Task: estimate the HSE06 result for RbAsCl3F [P1] (-3% biaxial strain in the (001) plane).
Answer: calculated lowest direct band-gap energy E_dir 4.883 eV

Task: estimate the TASK result for magnesium cadmium zinc selenide (MgCd2ZnSe4) [Pm].
Answer: calculated lowest direct band-gap energy E_dir 2.662 eV

Task: estimate the DD-r2SCANH result for lutetium vanadium oxide (LuVO4) [Cmcm].
Answer: calculated lowest direct band-gap energy E_dir 6.028 eV
In the lab, LuVO4 (I41/amd) shows a band gap of 3.79 eV (normal-incidence reflectance maximum).

Task: estimate the DD-r2SCANH result for wurtzite ZnTe (+3.6% shear strain between [1-100] and [11-20]).
Answer: calculated lowest direct band-gap energy E_dir 2.374 eV
As measured, ZnTe (P63mc) has a band gap of 2.3 eV (nanostructure, micro-photoluminescence of single nanowires at room temperature).